r²SCANh predicts that wurtzite cadmium(II) selenide [P6$_3$mc] (strained +2.25% in shear between [1-100] and [0001]) has a calculated E$_g$ of 1.61 eV. As measured, unstrained CdSe (P63mc) has a band gap of 1.8 eV (0 K). DFT-r2SCAN predicts that Rb$_2$AuI [R-3m] has a calculated E$_g$ of 3.33 eV. DFT-PBEsol predicts that indium sulphide (In$_2$S$_3$) [Imm2] (+2% uniaxial strain parallel to [100]) has a calculated E$_g$ of 0.71 eV. As measured, unstrained In2S3 (I41/amd) has a band gap of 2.12 eV (powder, optical characterisation). HSE12s gives Sn2PbSiO8 [C2/m] a calculated E$_g$ of 2.31 eV. DFT-HSE06 gives Be$_2$Zn$_3$Se$_4$Te [R3m] a calculated E$_g$ of 2.53 eV. DFT-HSE06 gives Ti2VRh9 [P-3m1] a calculated E$_g$ of 0.00 eV. DFT-HSE06 predicts that HfV$_3$C$_2$N$_2$ [Pmmm] has a calculated E$_g$ of 0.00 eV. r²SCAN+rVV10 gives nickel cyanamide (NiCN$_2$) [R-3m] (-1.5% (0001) biaxial strain) a calculated E$_g$ of 1.38 eV. BEEF-vdW predicts that Ga$_2$AlP$_2$Sb [Imm2] has a calculated E$_g$ of 0.65 eV. HSEsol gives AlBAsSb [R3m] (at p = 2 GPa) a calculated E$_g$ of 0.00 eV. WC gives SnGeO$_3$ [R3m] (in the ZnGeO$_3$ lattice) a calculated E$_g$ of 0.00 eV. HSEsol gives Cr$_4$Pd [Fmmm] a calculated E$_g$ of 0.00 eV.